LiVF3 (P6322); r2SCAN+U; largest atomic moment: 2.18 μB; magnetisation: 0.00 T; lead of parallel spins over the best other order: -211 meV per magnetic atom
MnReCl6 (R-3); r2SCAN+U; largest atomic moment: 4.46 μB; magnetisation: 0.13 T; lead of parallel spins over the best other order: -69.7 meV per magnetic atom
heterosite FePO4; r2SCAN+U; largest atomic moment: 3.96 μB; magnetisation: 0.00 T; lead of parallel spins over the best other order: -31 meV per magnetic atom [lab value: ordered moment 4.15 μB (for Fe, at 2 K, by neutron diffraction, on a powder)]
La2MgFeO6 (P21/c); PBE; largest atomic moment: 1.58 μB; magnetisation: 0.20 T; size of the spin polarisation at Fermi level: 100 %; lead of parallel spins over the best other order: 7 meV per magnetic atom
FeB2O3F2 (C2); r2SCAN+U; largest atomic moment: 3.54 μB; magnetisation: 0.00 T; lead of parallel spins over the best other order: -2 meV per magnetic atom
Mn7Ni2Bi8 (P-3m1); r2SCAN+rVV10; largest atomic moment: 4.06 μB; magnetisation: 0.81 T; size of the spin polarisation at Fermi level: 15 %; lead of parallel spins over the best other order: 55 meV per magnetic atom
AgNiO2 (C2/m); r2SCAN; largest atomic moment: 1.43 μB; magnetisation: 0.26 T; size of the spin polarisation at Fermi level: 100 % [lab value: AgNiO2 (2H hexagonal, charge-ordered sqrt3 x sqrt3 cell, P6322): ordered moment 1.522 μB (for Ni, 4 K, neutron powder diffraction)]
Ca3Fe2O5Br2 (Fmm2); r2SCAN; largest atomic moment: 3.60 μB; magnetisation: 0.00 T; lead of parallel spins over the best other order: -370 meV per magnetic atom
Ag5Fe3Ga2S10 (Pm); r2SCAN; largest atomic moment: 3.44 μB; magnetisation: 0.00 T; lead of parallel spins over the best other order: -406 meV per magnetic atom
KCo4S4 (Cmmm); r2SCAN; largest atomic moment: 1.96 μB; magnetisation: 0.31 T; size of the spin polarisation at Fermi level: 98 %; lead of parallel spins over the best other order: -46 meV per magnetic atom
NaCrSi2O6 (C2/c); r2SCAN (remark: the magnetic order is undecided); largest atomic moment: 2.40 μB; magnetisation: 0.33 T; lead of parallel spins over the best other order: 0.0 meV per magnetic atom [lab value: ordered moment 2.3 μB (for Cr)]
MnCoP (F-43m); PBE; largest atomic moment: 2.78 μB; magnetisation: 0.91 T; size of the spin polarisation at Fermi level: 100 %; lead of parallel spins over the best other order: 107 meV per magnetic atom [lab value: MnCoP (Pnma): saturation moment per atom 1 μB (approximate)]
CeYSc2O6 (P21/m); r2SCAN+U (remark: the magnetic order is undecided); largest atomic moment: 0.92 μB; magnetisation: 0.00 T; lead of parallel spins over the best other order: 0.0 meV per magnetic atom
EuBe3Al2O7 (P3m1); r2SCAN (remark: the magnetic order is undecided); largest atomic moment: 6.79 μB; magnetisation: 0.67 T; lead of parallel spins over the best other order: 0.0 meV per magnetic atom
KMnBr2Cl2 (R3); PBE; largest atomic moment: 3.41 μB; magnetisation: 0.00 T; lead of parallel spins over the best other order: 0.0 meV per magnetic atom
CuTiCl2F4 (I-4m2); r2SCAN+U (remark: the magnetic order is undecided); largest atomic moment: 0.58 μB; magnetisation: 0.08 T; size of the spin polarisation at Fermi level: 77 %; lead of parallel spins over the best other order: 0.0 meV per magnetic atom
BeMn2Si2O7 (P-421m); r2SCAN+U+rVV10; largest atomic moment: 4.33 μB; magnetisation: 0.00 T; lead of parallel spins over the best other order: -2 meV per magnetic atom
SrCrSi4O10 (P4/ncc); r2SCAN+U (remark: the magnetic order is undecided); largest atomic moment: 3.01 μB; magnetisation: 0.00 T; lead of parallel spins over the best other order: 0.0 meV per magnetic atom
MnFeGaO4 (Imma); r2SCAN; largest atomic moment: 3.87 μB; magnetisation: 0.00 T; lead of parallel spins over the best other order: -203 meV per magnetic atom [lab value: MnFeGaO4 (spinel, Fd-3m): saturation moment per atom 0.0786 μB (slowly cooled)]
BaMn(SeO4)2 (P321); r2SCAN; largest atomic moment: 4.20 μB; magnetisation: 0.00 T; lead of parallel spins over the best other order: -3 meV per magnetic atom
NaBiFe2O5 (P4/mmm); r2SCAN+rVV10; largest atomic moment: 3.52 μB; magnetisation: 0.00 T; lead of parallel spins over the best other order: -436.4 meV per magnetic atom
Cs2K2RhO4 (C2/m); r2SCAN; largest atomic moment: 1.32 μB; magnetisation: 0.00 T; lead of parallel spins over the best other order: -6 meV per magnetic atom
Cs4Ni3RhO8 (Amm2); r2SCAN (remark: the magnetic order is undecided); largest atomic moment: 1.22 μB; magnetisation: 0.00 T; lead of parallel spins over the best other order: 0.0 meV per magnetic atom
V2SiB2 (Cmmm); r2SCAN; largest atomic moment: 0.44 μB; magnetisation: 0.00 T; size of the spin polarisation at Fermi level: 0.0 %; lead of parallel spins over the best other order: -1 meV per magnetic atom